DFT results

formula	symmetry	theory	estimated lowest 4f→5d absorption energy of Ce³⁺ [eV]
K3YSi2O7	No. 194	PBEsol ΔSCF, scaled to measurement	3.53
SrAl2Se4	No. 66	PBEsol ΔSCF, scaled to measurement	3.19
YOBr (yttrium oxybromide)	No. 59	PBEsol ΔSCF, scaled to measurement	3.50
melilite-type Sr2MgGe2O7	-	PBEsol ΔSCF, scaled to measurement	3.57